DFT results

## BaHI (#129)
PET-OMAD-S (machine-learned potential) results
volume: 27.6 Å^3/atom
observed: volume 30.56 Å³/atom (diffraction)

## CsCl-type InPd
PET-OMAD-S (machine-learned potential) results
volume: 17.1 Å^3/atom

## Y2C (R-3m)
r2SCAN meta-GGA results
in-plane ρ0 × λ (⊥ c): 16.50 10⁻¹⁶ Ω m²
c-axis resistivity–mean free path product: 50.59 10⁻¹⁶ Ω m²

## W7Ta (#229)
DFT (PBEsol) results
highest Γ-point phonon frequency of the simulation cell: 228.0 1/cm
ν (Hill average): 0.289
longitudinal sound velocity vl (polycrystalline): 5.201 km s⁻¹
transverse elastic wave velocity in the polycrystal: 2.833 km s⁻¹
Debye temperature derived from elastic moduli: 374.4 K

## wurtzite HgS
PET-OMAD-S (machine-learned potential) results
shear modulus (VRH average): 13.30 GPa
polycrystalline Young's modulus (Hill): 37.07 GPa
relative energy vs. the sphalerite-type polymorph: -1.10 meV/atom
ν (Hill average): 0.394
longitudinal sound velocity vl (polycrystalline): 3.156 km s⁻¹
transverse elastic wave velocity in the polycrystal: 1.320 km s⁻¹
observed: HgS (cinnabar, P3121): longitudinal speed of sound 2.4 km/s, transverse speed of sound 1.27 km/s

## AlWHfC (#187)
PET-OMAD-S (machine-learned potential) results
elastic modulus C44: 126.4 GPa
ν (Hill average): 0.241
longitudinal sound velocity vl (polycrystalline): 5.190 km s⁻¹
transverse elastic wave velocity in the polycrystal: 3.032 km s⁻¹
Debye temperature derived from elastic moduli: 411.6 K

## GaN, under 9 GPa pressure
DFT (PBEsol) results
elastic modulus C33: 429.6 GPa
elastic modulus C44: 90.72 GPa
ν (Hill average): 0.297
longitudinal sound velocity vl (polycrystalline): 7.630 km s⁻¹
transverse elastic wave velocity in the polycrystal: 4.101 km s⁻¹
Debye temperature derived from elastic moduli: 614.9 K
observed: GaN (P63mc) at ambient pressure: Poisson's ratio 0.18 (single crystal, 298 K), longitudinal speed of sound 7.799 km/s (single crystal, average of measured single-crystal elastic constants), transverse speed of sound 4.44 km/s (from the single-crystal elastic constants), Debye temperature 600 K (298 K); GaN (wurtzite, P63mc) at ambient pressure: C33 398 GPa (single crystal, bulk), C44 105 GPa

## GaBP2 (#160), shear strain of +5.4% between the [0001] and [1-100] directions
optB88-vdW results
theoretical energy gap: 0.16 eV